Computed values

- Ba2YInTe5 (#36), gap: HSE06, wavelength: 750, thickness: 500: an independent-particle absorption spectrum (r2SCAN, shifted to HSE06's gap) theoretical height of the onset of absorption above the band gap 0.10 eV, refractive index at 750 nm 2.96, birefringence at 750 nm 0.224
- Ag4TeS5 (#2): r2SCAN+rVV10 formation energy 0.0 eV/atom
- Li2PdO3 (#12): HSE06 theoretical least direct gap 3.52 eV, theoretical band gap with spin-orbit coupling 3.30 eV, density 5.22 g/cm³, energy above competing phases -70 meV/atom; vs expt.: band gap = 2.29 eV (UV-vis diffuse reflectance)
- Sn4GeTe4Se (#160): Boltzmann equation in r2SCAN+rVV10 mean width of the phonons, as a share of their frequency, at 300 K by the Boltzmann equation in r2SCAN 9.76 %
- Cu4Al7 (#139): r2SCAN, with independent particles film's extinction coefficient k at 193 nm 2.09, film's refractive index n at 193 nm 0.64
- LiBa4Ag3 (#25): r2SCAN+rVV10 volume 37 Å³/atom
- Ga3BN4 (#8): r2SCAN with the gap of HSE06, with independent particles film's extinction coefficient k at 532 nm 0.00, film's refractive index n at 532 nm 2.29
- Ca2GeS4 (#62), (121) slab: r2SCAN+rVV10 ionization energy 5.6 eV
- Li4V7O12 (P21): HSE06, on the structure from r2SCAN+U electronic permittivity 5.91
- La2CuInS5 (#62), (001) slab: r2SCAN ionization energy 5.2 eV
- rhombohedral LaFeO3: r2SCAN+U net magnetic moment 0.0 μB/atom; vs expt.: LaFeO3 (orthorhombic perovskite, Pnma): saturation moment per atom = 0.0088 μB (single crystal, in a saturating field, weak ferromagnetic moment of canted antiferromagnet, bulk)
- Mg2RhGe (P63/mmc): r2SCAN+rVV10 spin polarisation of the current, negative for the minority spin 0.00 %, root-mean-square Fermi velocity 8.51 10⁵ m/s, lowest plasma frequency of any direction 1.52 eV, resistivity times mean free path 16.8 10⁻¹⁶ Ω m², resistivity times mean free path, along the best axis 11.8 10⁻¹⁶ Ω m², resistivity times mean free path, along the worst axis 108.6 10⁻¹⁶ Ω m²
- Ti3TaCo8 (R3m), (11-26) surface: r2SCAN surface energy 2.6 J/m2
- Y7In3N2 (#139): r2SCAN theoretical band gap 0.0 eV
- calcite-type VBO3, start: r²SCAN+U: G₀W₀@r2SCAN+U band gap by G0W0 from r2SCAN+U 2.38 eV, least direct gap within one spin by G0W0 from r2SCAN+U 2.44 eV, splitting of the conduction edge between the spins by G0W0 from r2SCAN+U 1.20 eV, splitting of the valence edge between the spins by G0W0 from r2SCAN+U 2.59 eV
- Ag3AuS2 (#166): r2SCAN net magnetic moment 0.0 μB/atom
- BaBi2O6 (#162): HSE06 lattice thermal conductivity along a at 300 K by the Boltzmann equation in HSE06 5.56 W/(m K), lattice thermal conductivity along b at 300 K by the Boltzmann equation in HSE06 5.56 W/(m K), lattice thermal conductivity along c at 300 K by the Boltzmann equation in HSE06 2.61 W/(m K), free path beyond which half of the heat is carried at 300 K by the Boltzmann equation in HSE06 25.3 nm, mean lattice thermal conductivity with one isotope of each element at 300 K by the Boltzmann equation in HSE06 4.59 W/(m K), share of the heat-carrying phonons' scattering that is by four-phonon collisions at 300 K by the Boltzmann equation in HSE06 8.0 %
- LiLaCl4 (#88): r2SCAN+rVV10 formation energy -2.6 eV/atom
- Na2Ti2As2O (#139): r2SCAN volume 18 Å³/atom
- Ag2HgGeSeS3 (#7): r2SCAN+rVV10 net magnetic moment 0.0 μB/atom
- Mg2HgCdS4 (#121): r2SCAN+rVV10 density 4.28 g/cm³, energy above competing phases 43 meV/atom, cohesive energy 3.30 eV/atom
- Fe6CoSi (#166), (10-11) slab: r2SCAN surface energy 2.4 J/m2
- NaCaTiTaO6 (Pc): HSE06 lattice thermal conductivity in its best direction at 300 K by the Boltzmann equation in HSE06 3.16 W/(m K)
- Sr3Zr2O7 (#139): a fit to the RPA's screening (on r2SCAN's bands) inverse range of the screening 1.39 Å⁻¹